| Formula | Symmetry | Case | Method | Remark | Result | experiment |
|---|---|---|---|---|---|---|
| La2AuAg3 | Pmm2 | at 3 GPa | OFR2 | - | average DOS within approximately ±0.2 eV of the Fermi level 0.838 states/eV per atom | - |
| MgAgInGa | Cm | - | PBEsol | - | average DOS within approximately ±0.2 eV of the Fermi level 0.274 states/eV per atom; average electron speed at the Fermi level 9.901 10⁵ m/s; isotropic shear modulus μ (Hill approximation) 19.63 GPa; E_VRH 53.01 GPa; direction-averaged Drude plasma frequency 6.210 eV; orientation-averaged ρλ product 13.67 10⁻¹⁶ Ω m² | - |
| ZrCuIn | F-43m | on the lattice of ZrAuIn | GAM | - | average DOS within approximately ±0.2 eV of the Fermi level 0.283 states/eV per atom; average electron speed at the Fermi level 2.383 10⁵ m/s | - |
| cubic Nb3W5 | Im-3m, #229 | - | HSE06 | - | average DOS within approximately ±0.2 eV of the Fermi level 0.426 states/eV per atom | - |
| MnPd2In | Fm-3m | at 2.5 GPa | r2SCAN | - | average DOS within approximately ±0.2 eV of the Fermi level 0.405 states/eV per atom; average electron speed at the Fermi level 8.575 10⁵ m/s; DOS spin polarization near EF -17.68 %; maximum atom-resolved spin moment 4.283 μB | MnPd2In (Fm-3m) at ambient pressure: ordered moment 4.3 μB (powder, for Mn, neutron diffraction) |
| InGaAsSb | P4mm | +0.75% biaxial strain in the (001) plane | PBEsol | - | average DOS within approximately ±0.2 eV of the Fermi level 0.367 states/eV per atom; average electron speed at the Fermi level 8.201 10⁵ m/s; direction-averaged Drude plasma frequency 5.581 eV; in-plane Drude plasma frequency 6.622 eV; bare c-axis plasma frequency ωp,c 2.394 eV; orientation-averaged ρλ product 14.77 10⁻¹⁶ Ω m² | - |
| tetragonal HfZr2Ru3 | P4/mmm, #123 | -4.5% uniaxial strain along [001], other dimensions held | AM05 | - | average DOS within approximately ±0.2 eV of the Fermi level 0.307 states/eV per atom; elastic strain energy 43.31 meV per atom; uniaxial stress (tension positive) -19.37 GPa | - |
| hexagonal TaRuC | P-62m, #189 | - | PBEsol | - | average DOS within approximately ±0.2 eV of the Fermi level 0.512 states/eV per atom; isotropic shear modulus μ (Hill approximation) 123.2 GPa; E_VRH 329.5 GPa; stiffness matrix element C11 488.4 GPa; stiffness matrix element C12 229.6 GPa; stiffness matrix element C13 287.9 GPa | - |
| rhombohedral Sr2IrNi | R3m, #160 | - | optB88-vdW | - | average DOS within approximately ±0.2 eV of the Fermi level 1.215 states/eV per atom; average electron speed at the Fermi level 2.156 10⁵ m/s | - |
| orthorhombic VO2At | Cmcm, #63 | - | PBEsol | - | average DOS within approximately ±0.2 eV of the Fermi level 0.336 states/eV per atom; DOS spin polarization near EF 56.00 %; maximum atom-resolved spin moment 1.114 μB | - |
| tetragonal SrMgAg5 | I-4m2, #119 | - | HSE06 | - | average DOS within approximately ±0.2 eV of the Fermi level 0.362 states/eV per atom | - |
| cubic ZrCoPtZn | F-43m, #216 | - | HSE06 | - | average DOS within approximately ±0.2 eV of the Fermi level 0.283 states/eV per atom; DOS spin polarization near EF 87.44 %; isotropic shear modulus μ (Hill approximation) 54.88 GPa; E_VRH 147.1 GPa; stiffness matrix element C11 194.5 GPa; stiffness matrix element C12 132.2 GPa | - |
| orthorhombic W3Rh5 | Amm2, #38 | at 6 GPa | r2SCAN+SOC | - | average DOS within approximately ±0.2 eV of the Fermi level 0.742 states/eV per atom | - |
| cubic ScCu4Cd | F-43m, #216 | -2.4% biaxial strain in the (110) plane | LDA | - | average DOS within approximately ±0.2 eV of the Fermi level 0.493 states/eV per atom; elastic strain energy 14.69 meV per atom; half-trace of the in-plane stress tensor (compression negative) -7.496 GPa | - |
| tetragonal RuNiGe2 | P4/mmm, #123 | - | r2SCAN | - | average DOS within approximately ±0.2 eV of the Fermi level 0.466 states/eV per atom; average electron speed at the Fermi level 4.519 10⁵ m/s; direction-averaged Drude plasma frequency 5.370 eV; in-plane Drude plasma frequency 5.720 eV; bare c-axis plasma frequency ωp,c 4.591 eV; orientation-averaged ρλ product 11.13 10⁻¹⁶ Ω m² | - |
| Mo2PtCu | Pmm2 | - | r2SCAN | - | average DOS within approximately ±0.2 eV of the Fermi level 0.547 states/eV per atom; average electron speed at the Fermi level 4.091 10⁵ m/s; direction-averaged Drude plasma frequency 4.798 eV; orientation-averaged ρλ product 11.40 10⁻¹⁶ Ω m² | - |
| hexagonal GaAg3 | P-6m2, #187 | on the lattice of AuAg3 | r2SCAN | - | average DOS within approximately ±0.2 eV of the Fermi level 0.232 states/eV per atom; direction-averaged Drude plasma frequency 7.649 eV; in-plane Drude plasma frequency 7.542 eV; bare c-axis plasma frequency ωp,c 7.860 eV; orientation-averaged ρλ product 10.98 10⁻¹⁶ Ω m²; basal-plane ρλ 10.58 10⁻¹⁶ Ω m² | - |
| cubic VGe | P213, #198 | on the lattice of RuGe | PBEsol | - | average DOS within approximately ±0.2 eV of the Fermi level 0.537 states/eV per atom | - |
| hexagonal LaRuP | P63/mmc, #194 | - | TM | doubtful: the average over energy may be far from the value at the Fermi level itself, and can even change the other way | average DOS within approximately ±0.2 eV of the Fermi level 0.919 states/eV per atom | - |
| tetragonal La2AsTe | P4/mmm, #123 | on the lattice of La2AsSe | LDA | - | average DOS within approximately ±0.2 eV of the Fermi level 0.361 states/eV per atom; average electron speed at the Fermi level 7.203 10⁵ m/s | - |
| BaAgGa3 | I4mm | +1.6% biaxial strain in the (001) plane | BLYP | - | average DOS within approximately ±0.2 eV of the Fermi level 0.510 states/eV per atom; half-trace of the in-plane stress tensor (compression negative) 0.744 GPa | - |
| orthorhombic WMoSiGe3 | Amm2, #38 | - | r2SCAN | - | average DOS within approximately ±0.2 eV of the Fermi level 0.129 states/eV per atom; direction-averaged Drude plasma frequency 2.328 eV; orientation-averaged ρλ product 54.68 10⁻¹⁶ Ω m² | - |
| CsLiZnF6 | P312 | - | HSE06 | - | average DOS within approximately ±0.2 eV of the Fermi level 0.883 states/eV per atom | - |
| orthorhombic Mn2RhB2 | Cmmm, #65 | - | r2SCAN+rVV10 | - | average DOS within approximately ±0.2 eV of the Fermi level 0.370 states/eV per atom; DOS spin polarization near EF 20.79 %; maximum atom-resolved spin moment 3.062 μB | - |
| trigonal SrMgZn2Ge2 | P-3m1, #164 | - | PBEsol | - | average DOS within approximately ±0.2 eV of the Fermi level 0.211 states/eV per atom; isotropic shear modulus μ (Hill approximation) 28.77 GPa; E_VRH 73.64 GPa; stiffness matrix element C11 123.1 GPa; stiffness matrix element C12 44.52 GPa; stiffness matrix element C13 36.18 GPa | - |
| orthorhombic W2Ti | Cmcm, #63 | - | optB88-vdW | - | average DOS within approximately ±0.2 eV of the Fermi level 0.865 states/eV per atom | - |
| tetragonal TiZrAg | I4mm, #107 | - | optPBE-vdW | - | average DOS within approximately ±0.2 eV of the Fermi level 0.801 states/eV per atom; average electron speed at the Fermi level 3.056 10⁵ m/s | - |
| tetragonal Zr2Pd | I4/mmm, #139 | on the lattice of Ti2Pd | LDA | doubtful: the cell isn't fully relaxed | average DOS within approximately ±0.2 eV of the Fermi level 0.878 states/eV per atom; average electron speed at the Fermi level 4.158 10⁵ m/s | - |
| tetragonal V4Pd | I4/mmm, #139 | - | revTPSS | - | average DOS within approximately ±0.2 eV of the Fermi level 1.234 states/eV per atom | - |
| tetragonal MgAu2GeO4 | I-4, #82 | - | PBEsol | - | average DOS within approximately ±0.2 eV of the Fermi level 0.391 states/eV per atom | - |
| hexagonal SrPtP | P-6m2, #187 | - | r2SCAN | - | average DOS within approximately ±0.2 eV of the Fermi level 0.418 states/eV per atom; average electron speed at the Fermi level 6.521 10⁵ m/s; direction-averaged Drude plasma frequency 5.097 eV; in-plane Drude plasma frequency 6.145 eV; bare c-axis plasma frequency ωp,c 1.553 eV; orientation-averaged ρλ product 15.48 10⁻¹⁶ Ω m² | - |
| orthorhombic LaCuC2 | Amm2, #38 | - | PBEsol | - | average DOS within approximately ±0.2 eV of the Fermi level 0.274 states/eV per atom; average electron speed at the Fermi level 4.264 10⁵ m/s; direction-averaged Drude plasma frequency 3.382 eV; orientation-averaged ρλ product 22.13 10⁻¹⁶ Ω m² | - |